At the r2SCAN meta-GGA level, marcasite FeS2 in Pnnm, no. 58 (remark: doubtful: it includes the strain energy of another functional's geometry) shows a formation energy of -0.52 eV per atom. In the lab, it shows a formation enthalpy of -169.5 kJ/mol, or -0.5856 eV/atom (marcasite, 298 K).
At the DFT (PBEsol) level, the ordered Ga0.2Al0.8P(100) surface in I-4, no. 82 (13.0-Å-thick slab) shows a surface energy of 1.55 J/m².
According to HSE06@PBE, an atomically thin sheet of orthorhombic SnSe in Pnma, no. 62 (3 ML) has a computed smallest direct gap of 1.404 eV. Experiment gives bulk SnSe (orthorhombic layered Pmcn, Pnma) a smallest direct gap of 1.05 eV (300 K, polarised white-light reflection/transmission).
According to DFT (PBEsol), zirconium replacing niobium (Zr_Nb) in A15 Nb3Sn in Pm-3n, no. 223 (4.17% Zr doping) (remark: doubtful: the average over energy may be far from the value at the Fermi level itself, and can even change the other way) has a density of states within about 0.4 eV of the Fermi level of 1.163 states/eV per atom.
According to HSE06@PBE, CsLiTeO4 in I-4 has a computed band gap of 4.66 eV.
At the DFT-LDA level, a neutral Sn vacancy (site 2 of 3) in Sn3Si5Ge8 in P1 (32-atom cell, from the pure elements) (remark: doubtful: it includes the strain energy of another functional's geometry) shows a formation energy of 3.46 eV.
According to DFT (PBE), YScGaN3 in P3m1 has a computed widest gap near the Fermi level of 0.859 eV and a computed gap between filled and empty levels of 0.859 eV.
According to PW91, ordered CsCl0.5I0.5 in R-3m, no. 166 (remark: doubtful: it includes the strain energy of another functional's geometry) has a formation energy of -1.83 eV per atom.
According to r2SCAN meta-GGA, a neutral O vacancy (site 2 of 2) in CsRbOs4O12 in I-4m2 (36-atom cell, from the pure elements) (remark: doubtful: it includes the strain energy of another functional's geometry) has a formation energy of 2.96 eV.
According to DFT (PBEsol), In2Si2O7 in C2/m has a lattice constant a of 6.634 Å, a lattice constant b of 8.659 Å, a lattice constant c of 4.731 Å and a β of the conventional cell of 102.6 °. In experiments on In2Si2O7 (C2/m), a = 6.626, b = 8.604, c = 4.707 Å (single crystal, 300 K, single-crystal X-ray diffraction, on the paper's own axes).
According to DFT (PBE), a neutral selenium vacancy defect (Vac_Se) (next to 1 Hg and 3 Zn) in ordered Hg0.4Zn0.6S0.4Se0.6 in Cm, no. 8 (30-atom cell, chemical potentials of the pure elements) (remark: doubtful: it includes the strain energy of another functional's geometry) has a formation energy of 1.68 eV.
At the DFT (PBEsol) level, a neutral Cl vacancy in Tl3ClBr2 in P-6m2 (under -2.4% of biaxial strain in the (0001) plane (on the ordered crystal's own axes), 24-atom cell, from the pure elements) (remark: doubtful: it includes the strain energy of another functional's geometry) shows a formation energy of 3.71 eV.
At the DFT (PBEsol) level, the neutral tantalum self-interstitial (Ta_i) in Zr2TaC in P6_3/mmc, no. 194 (simulation box of 32 atoms) shows a density of states within about 0.4 eV of the Fermi level of 0.670 states/eV per atom.
At the HSE06 hybrid DFT level, the PbGeSSe(100) surface in Pmn2_1, no. 31 (8.1-Å-thick slab) shows an electron affinity of 3.62 eV.
At the DFT (PBE) level, GeSe2 in P-3m1, no. 164 (remark: doubtful: it includes the strain energy of another functional's geometry) shows a formation energy of -0.13 eV per atom. In the lab, GeSe2 (phase not stated) shows a formation enthalpy of -93.2 kJ/mol (single crystal, 298.15 K, mean of two discrepant calorimetric methods, uncertainty 12 kJ/mol, fluorine combustion).
At the PBE+D3(BJ) level, an atomically thin sheet of BiSb7Te12 in R3m, no. 160 (2 ML) shows an ionization potential of 4.66 eV.
At the DFT (PBEsol) level, Ag4I3Br in Pm-3m shows a shear modulus (Hill average) of 13.46 GPa, a Young's modulus (Hill average) of 36.95 GPa, a highest zone-centre vibration of the computed cell of 116.5 cm⁻¹, an energy of mixing from AgBr and AgI in the Fm-3m structure of 4.335 meV/atom, a Poisson's ratio (Hill average) of 0.373 and a longitudinal speed of sound in a polycrystal of 3.045 km/s.
At the PET-OMat-S (machine-learned potential) level, the (110) surface of SrCaN in P2/m (6.3 Å film) shows a surface energy of 0.38 J/m².
According to DFT (PBEsol), Ru2CoCu in Pmmm, no. 47 (remark: doubtful) has a formation energy of 0.30 eV per atom.
According to DFT-LDA, the (100) surface of D023 HfAl3 in I4/mmm (3.9 Å film) has a density of states within about 0.2 eV of the Fermi level of 0.579 states/eV per atom.
At the r2SCAN+D3(BJ)-ATM level, the AlAsN2O(010) surface in Cc, no. 9 (5.8-Å-thick slab) (remark: doubtful: it includes the strain energy of another functional's geometry) shows a surface energy of 1.73 J/m².
At the WC level, the BiCu(11-20) surface in P6_3/mmc, no. 194 (8.8-Å-thick slab) shows a surface energy of 0.82 J/m².
At the rev-vdW-DF2 level, an atomically thin sheet of graphite (C) in P6_3/mmc, no. 194 (2 ML) shows a mean distance to the nearest neighbour of 1.425 Å, a height between the outermost atoms of 3.350 Å and a mean spacing of the layers of 3.349 Å.
At the r2SCAN+rVV10 level, the AgInS2(100) surface in Pna2_1, no. 33 (10.5-Å-thick slab) shows an electron affinity of 4.76 eV.
According to DFT-LDA, a thin film exposing the (100) face of AlCu (thickness t ≈ 11 Å) has a work function of 4.80 eV.
According to DFT (PBE), tin replacing aluminum (Sn_Al) in GaAlO3 in R3c, no. 161 (1 out of 8) (remark: doubtful: it includes the strain energy of another functional's geometry) has a substitution energy of 5.90 eV.
At the r2SCAN meta-GGA level, a neutral H interstitial in ZrGa3 in C2/m (32-atom cell) shows a density of states within about 0.4 eV of the Fermi level of 0.222 states/eV per atom.
At the DFT (PBEsol) level, a neutral tellurium vacancy defect (Vac_Te) (next to 4 Bi and 2 Sb) in a sheet of BiSbSe2Te (simulation box of 20 atoms) (remark: doubtful) shows a net spin moment of the cell of 0.215 μB and a largest spin moment on one atom of 0.025 μB.
At the DFT (PBE) level, an atomically thin sheet of ordered HfSnSe1.5S0.5Te2 shows a density of states within about 0.4 eV of the Fermi level of 0.264 states/eV per atom and an energy of mixing from HfSnSe2Te2 and HfSnS2Te2 as such sheets of -1.439 meV/atom.
At the DFT (PBEsol) level, a sheet of W3SeS5 shows a formation energy of -0.86 eV per atom.
At the r2SCAN meta-GGA level, the ThHg2(11-20) surface in P6_3/mmc, no. 194 (7.2-Å-thick slab) shows a density of states within about 0.4 eV of the Fermi level of 0.984 states/eV per atom.
At the DFT (PBEsol) level, Ti2InN3 in P-3m1, no. 164 shows a lattice constant a of 3.068 Å and a lattice constant c of 7.663 Å.